Compound  Symmetry  System  Functional  Remark  Result  experimental value
InGaScAlO₆  Cm  under 2.5 GPa pressure  HSE06  -  theoretical smallest direct gap 4.529 eV  -
B2 ScRu  Pm3̄m  under uniaxial strain of +3% in the [110] direction  r2SCAN  -  volume 16.4 Å³/atom  unstrained ScRu (Pm-3m): volume = 16.43 Å³/atom (diffraction)
EuAl2Si2  P-3m1  +1.5% uniaxial strain along [0001]  PBE  -  theoretical band gap 0.00 eV  -
ordered SnS₁.₇₅Se₀.₂₅  R3m  -  LDA  doubtful  hole mass (harmonic mean over directions) 0.782 m_e  -